- tetragonal GaOF (P4_12_12): hybrid DFT (HSE06) calculated least direct gap 4.78 eV
- tetragonal ordered CdTe0.25Se0.25S0.5 (I-4): hybrid DFT (HSE06) calculated least direct gap 1.68 eV, calculated band gap with spin-orbit coupling 1.55 eV
- K3AlH6 (P21/c): hybrid DFT (HSE06) calculated least direct gap 4.09 eV
- trigonal NaK2Cl3 (P-3m1): hybrid DFT (HSE06) calculated least direct gap 6.54 eV
- tetragonal InCd2AgSe4 (I-42m): hybrid DFT (HSE06) calculated least direct gap 1.19 eV
- rhombohedral MnLi8O6 (R-3): hybrid DFT (HSE06) calculated least direct gap 4.13 eV
- Li6Si2O7 (P-421m): hybrid DFT (HSE06) calculated least direct gap 6.90 eV, density 2.43 g/cm³, energy above competing phases 15 meV/atom
- Cu2MnI4 (I-42m): r2SCAN+U calculated least direct gap 2.79 eV
- tetragonal ZnLaPO (P4/nmm): hybrid DFT (HSE06) calculated least direct gap 1.48 eV, density 5.73 g/cm³, energy above competing phases -102 meV/atom; vs expt.: band gap 1.5 eV (approximate)
- hexagonal Al2CaO4 (P6_322): hybrid DFT (HSE06) calculated least direct gap 5.10 eV
- rhombohedral AlSiTe (R-3m): hybrid DFT (HSE06) calculated least direct gap 1.93 eV, calculated band gap with spin-orbit coupling 1.44 eV
- monoclinic Mg3SrGeN4 (Cm): hybrid DFT (HSE06) calculated least direct gap 2.45 eV
- orthorhombic Ti3Nd2O8Br2 (Pbcn): hybrid DFT (HSE06) (remark: 4f levels left out) calculated least direct gap 3.96 eV
- rhombohedral LaKO2 (R-3m): hybrid DFT (HSE06) calculated least direct gap 5.24 eV, density 4.69 g/cm³, energy above competing phases -101 meV/atom; vs expt.: density 4.68 g/cm³ (α-NaFeO2 type, powder, directly measured, not X-ray density)
- rhombohedral CaSb2Te4 (R-3m): hybrid DFT (HSE06) calculated least direct gap 0.87 eV
- Sr4CaCl10 (I4/m): hybrid DFT (HSE06) calculated least direct gap 6.68 eV
- orthorhombic CaVO3 (Pnma): hybrid DFT (HSE06) calculated least direct gap 2.03 eV
- tetragonal AlReGe (I4mm): hybrid DFT (HSE06) calculated least direct gap 1.12 eV
- tetragonal Os2Ge3 (P-4c2): hybrid DFT (HSE06) calculated least direct gap 1.38 eV, density 12.97 g/cm³, energy above competing phases 11 meV/atom; vs expt.: Os2Ge3 (orthorhombic Ru2Ge3 type, Pbcn): density 12.82 g/cm³ (X-ray density)
- SrCd2As2 (P-3m1): hybrid DFT (HSE06) calculated least direct gap 0.93 eV
- orthorhombic Nb2SrO6 (Pbcn): hybrid DFT (HSE06) calculated least direct gap 5.48 eV, density 5.07 g/cm³, energy above competing phases 10 meV/atom; vs expt.: Nb2SrO6 (P21/c): band gap 4.18 eV (powder, UV-vis diffuse reflectance absorption edge); Nb2SrO6 (monoclinic, P21/c): density 5.11 g/cm³ (298 K)
- tetragonal SrS2 (I4/mcm): hybrid DFT (HSE06) calculated least direct gap 3.04 eV
- tetragonal TiMnSr3O7 (I4mm): hybrid DFT (HSE06) calculated least direct gap 2.03 eV
- orthorhombic AlGa2N3 (Cmc2_1): hybrid DFT (HSE06) calculated least direct gap 4.02 eV; vs expt.: AlGa2N3 (alloy, P63mc): band gap 4.09 eV (film, photoluminescence peak)
- zinc-blende CoO (F-43m): hybrid DFT (HSE06) calculated least direct gap 2.51 eV
- monoclinic Ga2SrGe2O8 (P2_1/c): hybrid DFT (HSE06) calculated least direct gap 5.16 eV
- monoclinic Al2MgCaBa2F14 (C2/c): hybrid DFT (HSE06) calculated least direct gap 9.75 eV
- trigonal Er2O2Se (P-3m1): hybrid DFT (HSE06) (remark: 4f levels left out) calculated least direct gap 3.19 eV
- tetragonal AuKF4 (I4/mcm): hybrid DFT (HSE06) calculated least direct gap 4.61 eV
- tetragonal ZnSr2TeO6 (I4/m): r2SCAN+U calculated least direct gap 2.46 eV; vs expt.: ZnSr2TeO6 (C2/m): band gap 4.14 eV (powder, 298 K, diffuse reflectance)
- hexagonal Pt3Mg2O8 (P6_3mc): r2SCANh calculated least direct gap 2.54 eV, density 8.64 g/cm³, energy above competing phases 25 meV/atom
- BeGeAs2 (I-42d): r2SCAN+rVV10 calculated least direct gap 1.32 eV